DFT results

crystal & space group & system & functional & remark & result & experimental value \\
\hline
Li$_{3}$As & P6$_{3}$/mmc & ε_[0001] = +2%, uniaxial & PBEsol & - & volume 16.3 Å³ per atom & unstrained Li3As (P63/mmc): volume 16.27 Å³/atom (diffraction) \\
L12 Pt$_{3}$Sn & - & under 3 GPa & optB88-vdW & - & density of states within about 0.2 eV of the Fermi level 0.323 states/eV per atom; mean Fermi velocity 2.953 10⁵ m/s & - \\
YScGaN3 & P3m1 & - & PBEsol & - & bulk modulus 195 GPa & - \\
Hf$_{2}$Ir & I4/mcm & - & LDA & - & density of states within about 0.4 eV of the Fermi level 0.987 states/eV per atom & - \\
CsCl-type RuGa & - & - & r2SCAN & - & electron-phonon coupling constant λ 0.508; electrons' mean free path at 300 K 5.897 nm & - \\
ordered Mg$_{0.5}$Zn$_{0.5}$O & P6$_{3}$mc & - & PBEsol & - & density 4.256 g/cm³; mean distance to the nearest neighbour 1.972 Å; lattice constant a 3.243 Å; lattice constant c 10.43 Å; mean distance from the O site to its 4 nearest neighbours 1.976 Å & - \\
tetragonal HfSnTe4 & I-4 & - & HSE06@PBE & - & calculated smallest direct gap 1.060 eV & - \\
PtAl & R$\bar{3}$m & - & AM05 & - & density of states within about 0.2 eV of the Fermi level 0.265 states/eV per atom; mean Fermi velocity 9.819 10⁵ m/s & - \\
Al & Fm-3m & -1.5% biaxial strain in the (001) plane & r2SCAN & doubtful: the k-mesh, or the interpolation on it, may be too coarse & resistivity at 300 K 1.9 μΩ cm & unstrained Al (fcc, Fm-3m): resistivity 2.65 μΩ cm (300 K) \\
ε-TiH2 & I4/mmm & - & WC & doubtful & mean Fermi velocity 2.414 10⁵ m/s & - \\
CaMg$_{2}$As$_{2}$ & P$\bar{3}$m1 & - & PBEsol & - & volume 23.0 Å³ per atom & volume 23.26 Å³/atom (diffraction) \\
ordered Sn$_{0.25}$Si$_{0.75}$ & P3m1 & (0001) biaxial strain, ε = -2% & LAK & - & volume 23.3 Å³ per atom & - \\
zinc-blende CdTe & - & (001) biaxial strain, ε = -0.5% & PBE & - & mean electron effective mass 0.06 electron masses & unstrained CdTe (zincblende, F-43m): electron mass 0.1 m_e (300 K) \\
w-BN & P63mc & - & PBEsol & without LO-TO splitting & highest zone-center phonon frequency 1117 cm⁻¹ & BN (hexagonal, P63/mmc): highest zone-centre phonon 1370 cm⁻¹ (Lorentz oscillator parameters from literature infrared data) \\
C & Fd-3m & +1.6% uniaxial strain along [001], other dimensions held & PBE0@PBE & - & calculated band gap 5.66 eV & C (diamond, Fd-3m): band gap 5.45 eV (undoped) \\
Cu3Au-type NbIr$_{3}$ & - & lattice parameters set to HfIr$_{3}$ values & revPBE & without LO-TO splitting & highest zone-center phonon frequency 152 cm⁻¹ & - \\
InAlSb2 & R3m & - & PET-OMAD-S (machine-learned potential) & - & bulk modulus 47 GPa & - \\
AlB2-type YB$_{2}$ & - & ε_[11$\bar{2}$0] = -1%, uniaxial & MACE-MPA-0 (machine-learned potential) & - & volume 11.9 Å³ per atom & unstrained YB2 (P6/mmm): volume 11.98 Å³/atom (diffraction) \\
Ag$_{2}$CuIn & P$\bar{6}$m2 & - & r2SCAN & - & lattice constant a 2.971 Å; lattice constant c 9.156 Å; density 9.348 g/cm³; mean distance to the nearest neighbour 2.757 Å & - \\
ordered Li$_{2}$Se$_{0.5}$S$_{0.5}$ & R$\bar{3}$m & m/n superlattice, m = 1, n = 1 & PBE & - & formation energy -1.31 eV per atom & - \\
rock-salt TaC & - & (001) biaxial strain, ε = +1% & PBEsol & - & volume 11.1 Å³ per atom & unstrained TaC (Fm-3m): volume 11.04 Å³/atom (diffraction) \\
Ca2N & R-3m & +1.5% biaxial strain in the (0001) plane & PBEsol & without LO-TO splitting & highest zone-center phonon frequency 390 cm⁻¹ & - \\
ZrMoC2 & P-6m2 & - & PW91 & - & density of states within about 0.2 eV of the Fermi level 0.190 states/eV per atom; mean Fermi velocity 4.191 10⁵ m/s & - \\
ordered Ge$_{0.5}$Si$_{0.5}$O$_{2}$ & I$\bar{4}$ & - & PBEsol & - & lowest optical phonon at the zone centre (negative if imaginary) 146.1 cm⁻¹; mean lattice thermal conductivity at 300 K 12.38 W/(m K); lattice thermal conductivity across the c axis at 300 K 13.80 W/(m K); lattice thermal conductivity along the c axis at 300 K 9.540 W/(m K); mean lattice thermal conductivity at 300 K with a single isotope of each element 12.50 W/(m K) & - \\